Simulation summary

## NiCs2I6 (No. 164)
HSE06 hybrid DFT results
theoretical electronic band gap: 0.51 eV

## ThOSe (No. 129)
HSE06 hybrid DFT results
theoretical electronic band gap: 1.57 eV
experimental value: band gap = 1.65 eV (single crystal, single-crystal optical absorption)

## AlNaO2 (No. 33)
DD-r2SCANH results
theoretical electronic band gap: 8.12 eV

## Si2SeS3 (No. 5)
r2SCANh results
theoretical electronic band gap: 3.87 eV

## UAs (No. 166)
DFT (PBE) results
theoretical electronic band gap: 0.00 eV
experimental value: UAs (Fm-3m): band gap = 0 eV (a metal, no gap)

## Cd2AsP3 (No. 7)
HSE06 hybrid DFT results
theoretical electronic band gap: 1.97 eV

## Sc2RbI2F5 (No. 139)
r2SCAN+rVV10 results
theoretical electronic band gap: 2.01 eV

## Ni4DyB4 (No. 166), no spin
DFT (PBE) results
remark: 4f levels left out
theoretical electronic band gap: 0.00 eV

## AgHgSCl (Pbam)
HSE06 hybrid DFT results
theoretical electronic band gap: 2.31 eV

## HgNa2Cl4 (No. 55)
HSE06 hybrid DFT results
theoretical electronic band gap: 3.57 eV

## Ag3K3P2 (No. 166)
HSE06 hybrid DFT results
theoretical electronic band gap: 1.92 eV

## RhAgS2 (No. 166)
HSE06 hybrid DFT results
theoretical electronic band gap: 1.61 eV

## FeMgCsSe2S (No. 63)
HSE06 hybrid DFT results
theoretical electronic band gap: 2.24 eV

## LiMnCrF6 (P42nm)
HSE06 hybrid DFT results
theoretical electronic band gap: 4.76 eV

## CaPbCl4 (I41/amd)
DD-RSH-CAM with spin-orbit coupling results
theoretical electronic band gap: 5.40 eV

## CuI2Cl (No. 8)
HSE06 hybrid DFT results
theoretical electronic band gap: 1.26 eV

## K2Tl8Se5 (P1)
HSE06 hybrid DFT results
theoretical electronic band gap: 0.73 eV

## LuOBr (P4/nmm)
vdW-DF3-opt2 results
theoretical electronic band gap: 4.02 eV

## CsSiON (Pca21)
HSE06 hybrid DFT results
theoretical electronic band gap: 3.86 eV

## Cu3Ag5S4 (No. 12)
r2SCANh results
theoretical electronic band gap: 1.73 eV

## FeCsF3 (No. 12)
r2SCAN+U results
theoretical electronic band gap: 3.08 eV

## BeCo (No. 221)
DFT (PBE) results
theoretical electronic band gap: 0.00 eV

## anti-Ruddlesden–Popper Bi2Ca4O
r2SCAN meta-GGA results
theoretical electronic band gap: 1.19 eV

## NaLaTi2O6 (I-42m)
HSE06 hybrid DFT results
theoretical electronic band gap: 3.58 eV